[DFT-r2SCAN] hcp rhenium [P6_3/mmc], P = 10 GPa: volume per atom = 14.3 Å³/atom [expt.: Re (P63/mmc) at ambient pressure: volume 14.71 Å³/atom (diffraction)]